| Compound | Space group | Case | Functional | Remark | Result | lab value |
|---|---|---|---|---|---|---|
| InSb (indium antimonide) | - | - | LDA | without LO-TO splitting | highest phonon wavenumber at q = 0 (without LO–TO splitting) 179 cm⁻¹ | highest zone-centre phonon 180 cm⁻¹ (zinc blende, Raman spectroscopy) |
| tetragonal beryllium zinc sulfide (BeZn3S4) | #115 | - | PBEsol | - | hole effective mass m_h* harmonically averaged over directions 0.412 mₑ; arithmetic mean of the Voigt and Reuss shear moduli 39.77 GPa; Young's modulus (Voigt–Reuss–Hill average) 102.9 GPa; elastic stiffness c11 143.4 GPa; elastic stiffness c12 37.40 GPa | - |
| monoclinic NiNb intermetallic | #11 | - | vdW-DF-cx | - | lowest optical-branch frequency at the BZ center (negative for an imaginary mode) 113.0 cm⁻¹ | - |
| ZnN6 | C2 | +2% uniaxial strain along [100] | PBEsol | - | static relative permittivity 5.1 | - |
| hexagonal Sc3IrGa5 intermetallic | #189 | - | r2SCAN | - | E_form -0.82 eV atom⁻¹ | - |
| tetragonal HgNaSbTe4 | #82 | - | HSE06 | - | volume per atom 41.2 Å3/atom | - |
| CuPtAg4 | C2/m | - | HSE06 | - | lowest optical-branch frequency at the BZ center (negative for an imaginary mode) 63.79 cm⁻¹ | - |
| cubic CoAsS (cobalt sulfarsenide) | #198 | - | PET-MAD-S 1.6 (machine-learned potential) | - | volume per atom 14.4 Å3/atom | CoAsS (Pca21): volume 14.51 Å³/atom (diffraction) |
| Li2MgGeSe2S2 | C2 | - | GAM | doubtful: it includes the strain energy of another functional's geometry | E_form -0.79 eV atom⁻¹ | - |
| orthorhombic nickel tantalum antimonide (Ni6TaSb) | #65 | - | vdW-DF2 | - | E_form -0.11 eV atom⁻¹ | - |
| Ir2CuAl4 | R-3m | - | HISS | - | D(E) averaged from about 0.2 eV below to about 0.2 eV above E_F 0.150 states/eV per atom | - |
| La2FeAlO6 | I4/m | - | HISS | not the ground state | theoretical band gap 4.59 eV | - |